Computed values

Task: estimate the GW (G₀W₀@r2SCAN) result for the calcium lanthanum palladium oxide CaLa<sub>2</sub>PdO<sub>6</sub> (No. 14).
Answer: theoretical band gap E<sub>g</sub> 3.81 eV

Q: What does r2SCAN+rVV10 give for Rb6HBr3F2 (C2/m)?
A: The theoretical band gap E<sub>g</sub> is 4.14 eV.

Q: What does DFT-HSE06 give for Rb3Ce2PuSe6 (C2/m)?
A: The theoretical band gap E<sub>g</sub> is 2.45 eV.

Q: What does DFT-HSE06 give for Au5Bi (Cmmm)?
A: The theoretical band gap E<sub>g</sub> is 0.00 eV.

Q: What does DFT-r2SCAN give for UIr (Cmcm)?
A: The theoretical band gap E<sub>g</sub> is 0.00 eV.
In experiments on UIr (P21/c), the band gap is 0 eV (a metal, no gap).

Task: estimate the DFT-HSE06 result for LaMoF6 (C2/m).
Answer: theoretical band gap E<sub>g</sub> 4.28 eV

Q: What does DFT-r2SCAN give for the lanthanum aluminum germanide La<sub>6</sub>AlGe<sub>2</sub> (No. 71)?
A: The theoretical band gap E<sub>g</sub> is 0.00 eV.

Q: What does DFT-r2SCAN give for Ni<sub>12</sub>Ge<sub>3</sub>Sb (No. 123)?
A: The theoretical band gap E<sub>g</sub> is 0.00 eV.

Q: What does DFT-HSE06 give for AcCuTh2N4 (Cmcm)?
A: The theoretical band gap E<sub>g</sub> is 1.78 eV.

Task: estimate the r2SCAN+rVV10 result for Rb6ScSe4 (P63mc).
Answer: theoretical band gap E<sub>g</sub> 0.00 eV

Q: What does DFT-HSE06 give for LaCeTaN4 (Cmcm)?
A: The theoretical band gap E<sub>g</sub> is 1.19 eV.

Q: What does DFT-HSE06 give for the barium indium chromium fluoride BaInCrF<sub>6</sub> (No. 156)?
A: The theoretical band gap E<sub>g</sub> is 4.01 eV.